DFT results

Cs2S3 in Cmc21; PBEsol; bulk modulus K 13 GPa
LiLa2FeO6 in R-3, biaxially strained by -1.2% in the (0001) plane; HSE06; magnetic moment 0.3 Bohr magnetons per atom
LiCuO in I4/mmm, +1.12% shear, axes [110] and [001]; PBE; mean distance to the closest neighbouring atom 1.898 Å; shortest Cu–neighbor distance in the first coordination shell 1.864 Å; longest Cu bond length in the first coordination shell 1.864 Å
AlB2-type YB2 in P6/mmm; PBEsol; electronic DOS in a window of about ±0.2 eV centered on the Fermi energy 0.326 states/eV per atom; average v_F 6.068 10⁵ m/s
pyrochlore La2Ti2O7, biaxially strained by +1% in the (110) plane; PET-MAD-S 1.6+D3(BJ) (machine-learned potential); strain energy 2.808 meV/atom; avg. in-plane stress (+ = tension) 3.368 GPa
FeNbSe4 in P2/m, at 3 GPa; rev-vdW-DF2; electronic DOS in a window of about ±0.2 eV centered on the Fermi energy 0.572 states/eV per atom; spin polarisation near the Fermi level -33.25 %; largest local spin magnetic moment μ_spin 0.697 Bohr magnetons
Ir2Pd2AlAs in P4mm; LAK; electronic DOS in a window of about ±0.2 eV centered on the Fermi energy 0.471 states/eV per atom
W2MoO9 in Cmmm, -1.5% uniaxial strain along [001]; PBE (remark: doubtful); average electron effective mass 0.23 mₑ
hcp K; MACE-MPA-0 (machine-learned potential); G_VRH 0.89 GPa; Hill Young's modulus E_H 2.39 GPa; elastic stiffness c11 3.81 GPa; elastic stiffness c12 2.19 GPa; elastic stiffness c13 1.79 GPa; elastic stiffness c33 4.57 GPa; vs observed: K (bcc, Im-3m): Young's modulus = 3.6 GPa; K (phase not stated): shear modulus = 1.3 GPa (90 K, low reliability)
CaMnSe2 in I41/amd; r2SCAN; largest local spin magnetic moment μ_spin 4.474 Bohr magnetons
CuInSSe in Pmm2; MACE-MPA-0 (machine-learned potential); mean atomic volume 24 Å³/atom
In4PAs3 in Amm2; LDA; ΔE vs. Pmm2 order 1.596 meV/atom
Fe2Mn3 in I4/mmm; PET-OMat-S (machine-learned potential) (remark: not the ground state); G_VRH 70.93 GPa; Hill Young's modulus E_H 188.4 GPa; elastic stiffness c11 231.2 GPa; elastic stiffness c12 159.8 GPa; elastic stiffness c13 160.8 GPa; elastic stiffness c33 219.3 GPa
Ge2SnSiO8 in Pm, biaxially strained by -0.5% in the (001) plane; PBEsol; average electron effective mass 0.26 mₑ
TaWMo2 in Cmm2; PBEsol; lowest optical-branch frequency at the BZ center (negative for an imaginary mode) 101.8 cm⁻¹
ZrHf3S8, two-dimensional structure, in the ZrPb3S8 lattice; HSE06; calculated band gap 2.5 eV
HfTiSi4 in F222; SCAN (remark: doubtful: it includes the strain energy of another functional's geometry); ΔH_f -0.5 eV/atom
Si2GeO6 in C222, biaxially strained by +2.25% in the (001) plane; PBEsol; calculated min. direct gap 4.627 eV
InAl2BAs4 in R3m; LDA; mean atomic volume 21 Å³/atom
MgH4ZnO4 in P2/m, biaxially strained by +1.2% in the (100) plane; PBE+D3(BJ); mean atomic volume 8 Å³/atom
Ta4O5S5 in P-1; PBEsol; mean atomic volume 23 Å³/atom
GaAl3B2P6 in Cm, ε_biax = -4.5% in the (100) plane, all other strains zero; PET-MAD-S 1.6 (machine-learned potential); strain energy 55.05 meV/atom; avg. in-plane stress (+ = tension) -12.34 GPa
zinc-blende AlP, biaxially strained by -3% in the (110) plane; GW (G₀W₀@PBE); calculated band gap 1.9 eV; vs observed: unstrained AlP (F-43m): band gap = 2.45 eV (300 K, indirect absorption edge)
NbTiGe2Si2 in F222; PBE; lowest optical-branch frequency at the BZ center (negative for an imaginary mode) 121.2 cm⁻¹